Q: What does r2SCAN+DMFT at 600 K with a fixed double counting, paramagnetic give for Fe5SiB2 (I4/mcm) (double counting: fixed, kelvin: 600)?
A: The charge gap of the paramagnetic DMFT solution is 0.0 eV.
Experimentally, Fe5SiB2 (I4/mcm) has a band gap of 0 eV (metallic, no gap).